Calculated properties

Compound; Space group; Case; experiment; Theory; Remark; Static k value
MgCa2Te3; Cc, No. 9; -; -; r2SCAN; -; 6.6
brookite TiO2; Pbca; -0.8% uniaxial strain along [001]; unstrained TiO2 (brookite, Pbca): static permittivity = 80 (natural mineral sample); PBEsol; -; 63.8
CdMg2S2Se; Imm2; -; -; r²SCAN+D4; -; 7.2
GaAl3S6; P1, No. 1; -; -; PBEsol; -; 9.4
MgNaCsO2; C2/c, No. 15; -; -; r²SCAN+D3(BJ)-ATM; -; 10.1
RbTlS; P3m1; -; -; r²SCAN+D3(BJ); -; 9.3
La2SrBaSe6; Cm, No. 8; -; -; PBEsol; -; 12.9
Li6AsSb; P-6m2, No. 187; -; -; PBEsol; -; 12.8
SrCaAl2Si2O8F2; C2; -2.25% biaxial strain in the (010) plane, other dimensions held; -; r2SCAN; -; 8.7
Bi3Cs3Te2SSe3; Cm, No. 8; -; -; r2SCAN; -; 43.5
HfLiNO; Pmmn, No. 59; -; -; r2SCAN; doubtful: two programs disagree under PBEsol; 33.6
In2STe2; Cm; -; -; PBEsol; doubtful; 14.4
HgNa2Se2; I4/mmm, No. 139; ε_biax = +1.6% in the (001) plane; -; r2SCAN; -; 7.4
LiRbCsSb; P2_1/m, No. 11; -; -; r2SCAN; -; 11.0
NiSrTeO6; P312, No. 149; -; -; PBEsol; doubtful; 10.8
CuNaC2; P4/mmm, No. 123; +0.5% [100] uniaxial strain; -; PBEsol; doubtful; 7.0
Al7P5As2; R3m, No. 160; -; -; r2SCAN; -; 9.7
K2NiF4-type Ca2SiO4; I4/mmm; +1.6% uniaxial strain along [110]; -; r²SCAN+D4; -; 15.4
Cd2SiTe4; I-42m, No. 121; -; -; PBEsol; -; 11.5
BeCd2ZnS4; R3m; +2.4% uniaxial strain along [11-20]; -; PBEsol; -; 9.9
Zr2CaSeO8; Cmmm, No. 65; -; -; PBEsol; -; 24.3
PbMg3Se4; I-42m, No. 121; -; -; r2SCAN; -; 8.4
Li4SrN2; I41/amd; -; -; PBEsol; doubtful; 12.8
TiSi2C3; P3m1, No. 156; -; -; PBEsol; doubtful; 16.9
YLa3Se8; Cm, No. 8; -; -; PBEsol; -; 21.0
Al2CaTe4; P4/nbm, No. 125; ε_biax = +1% in the (001) plane; -; r2SCAN; -; 13.6
ZnNaKTe2; I-4m2, No. 119; -; -; PBEsol; doubtful; 19.9
Sn2Sr3Li4N6; C2/m, No. 12; -; -; PBEsol; -; 28.7
InSe; Pnnm; -; InSe (phase not stated): static permittivity = 10.6; PBEsol; doubtful: it relaxed to a cell whose proportions differ from the given one's by over 8%; 24.7
orthorhombic lanthanum tantalate; -; -; LaTaO4 (monoclinic P21/c): static permittivity = 21.2 (ceramic, 300 K, infrared reflectivity fit); r2SCAN; -; 47.1
TiCu2Li2S4; I-42m, No. 121; -; -; PBEsol; -; 8.0
Ga2MgGeN4; I-42m, No. 121; -; -; PBEsol; -; 9.9